{"formula": "ZnSe", "sg": "P63mc", "case": "on the lattice of ZnS", "experiment": "unstrained ZnSe (F-43m): electron mass = 0.13 m_e", "xc": "GGA-PBE", "average electron effective mass [m_e]": 0.12}
{"formula": "magnesium cobalt nickel carbide (MgCoNi₂C)", "sg": "P4/mmm, No. 123", "xc": "GGA-PBEsol", "heat of formation [eV/atom]": -0.1}
{"formula": "VTi₄CN₄", "sg": "Immm, No. 71", "case": "-1.6% biaxial strain in the (001) plane", "xc": "revPBE", "D(E) averaged from about 0.2 eV below to about 0.2 eV above EF [states/eV per atom]": 0.442}
{"formula": "Cd5SeTe4", "sg": "I4/mmm", "case": "+2% uniaxial strain along [110]", "xc": "GGA-PBEsol", "average volume per atom [Å³/atom]": 26}
{"formula": "gadolinium iron germanide (Gd₃Fe₄Ge₄)", "sg": "Immm, No. 71", "xc": "PBE+U", "lattice parameter a [Å]": 4.261, "lattice constant b [Å]": 6.713, "c lattice constant [Å]": 13.75}
{"formula": "FeRbPBr", "sg": "Cc, No. 9", "xc": "GGA-PBE", "remark": "doubtful", "heat of formation [eV/atom]": -0.5}
{"formula": "NiO", "sg": "Fm-3m", "experiment": "longitudinal speed of sound = 6.58 km/s (298 K)", "xc": "GGA-PBE", "remark": "not the ground state; doubtful", "longitudinal wave velocity of the polycrystalline aggregate [km s⁻¹]": 5.981}
{"formula": "ordered W₀.₇₅Mo₀.₂₅", "sg": "R3̄m, No. 166", "xc": "GGA-PBE", "computed band-gap energy [eV]": 0.0}